First-principles data

* Cd2SeSO8 (space group Amm2): PBEsol+U m_h* (harmonic average over directions) 1.579 m₀
* ordered InGa0.5Al0.5O3 (space group P-6m2): MACE-MPA-0 (machine-learned potential) E_f -2.15 eV/atom
* rhombohedral BaTiO3, -1.2% biaxial strain in the (0001) plane: PET-OMat-S+D3(BJ) (machine-learned potential) wavenumber of the lowest-lying optical phonon at the Brillouin zone centre (negative if imaginary) 169.3 1/cm
* RuCo2Ni2Si10 (ruthenium cobalt nickel silicide) (space group I4mm), at 8 GPa: PET-MAD-S 1.6 (machine-learned potential) volume 12.6 Å³ per atom
* Hf3Ge3N8 (space group R-3m): MACE-MPA-0 (machine-learned potential) (remark: without LO-TO splitting) highest optical phonon frequency at Γ 731 1/cm
* PtCu3 (space group C2/m): MS2 D(E) averaged from about 0.2 eV below to about 0.2 eV above E_F 0.365 states/eV per atom, Fermi-surface average of v_F 6.664 10⁵ m/s
* ordered W0.875Mo0.125 (space group C2/m), +1.5% biaxial strain in the (001) plane: GFN1-xTB (tight binding) E(ε) − E(0) 10.59 meV atom⁻¹, mean in-plane stress σ_∥ (positive = tensile) 6.241 GPa
* ordered AlP0.5Sb0.5 (space group P3m1): PBE+D3(BJ) calculated bandgap energy 0.33 eV
* α-quartz SiO2 (space group P3121), -2% biaxial strain in the (0001) plane: HSE06 calculated E_g^dir 8.059 eV [experiment: unstrained SiO2 (P42/mnm): optical gap = 8.75 eV (single crystal, 290 K, optical absorption threshold)]
* Cu2CdSnO4 (copper cadmium tin oxide) (space group C2/m), +1.5% biaxial strain in the (001) plane: MACE-MPA-0 (machine-learned potential) E(ε) − E(0) 3.933 meV atom⁻¹, mean in-plane stress σ_∥ (positive = tensile) 2.835 GPa
* CuCd2GaS4 (copper cadmium gallium sulfide) (space group I-42m), -1.2% biaxial strain in the (100) plane: PBE unit-cell edge length c 11.26 angstrom, mass per unit volume 4.543 g/cm^3, average nearest-neighbor distance ⟨d_NN⟩ 2.383 angstrom, min. S–1NN distance 2.328 angstrom, longest S bond length in the first coordination shell 2.543 angstrom, strain perpendicular to the (100) plane 1.564 %
* BaHfO2F2 (space group R3m), at 1.5 GPa: PBE unit-cell edge length a 3.866 angstrom, unit-cell edge length c 20.43 angstrom, mass per unit volume 7.265 g/cm^3, average nearest-neighbor distance ⟨d_NN⟩ 2.206 angstrom, min. F–1NN distance 2.229 angstrom, longest F bond length in the first coordination shell 2.906 angstrom
* zinc-blende AlAs (space group F-43m): GW (G₀W₀@LDA) calculated E_g^dir 2.728 eV [experiment: smallest direct gap = 2.9 eV (zinc blende, photoresponse of surface barrier contact)]
* InGaO3 (space group R3m): vdW-DF-C09 (remark: doubtful) D(E) averaged from about 0.2 eV below to about 0.2 eV above E_F 0.110 states/eV per atom
* Hg6S5Se (space group P-4m2): Stillinger-Weber (force field) (remark: without LO-TO splitting) highest optical phonon frequency at Γ 347 1/cm
* TiTa2W2Cr (space group C2/m): SevenNet-l3i5 (machine-learned potential) shear modulus (VRH average) 57.42 GPa, Young's modulus (Voigt–Reuss–Hill average) 158.8 GPa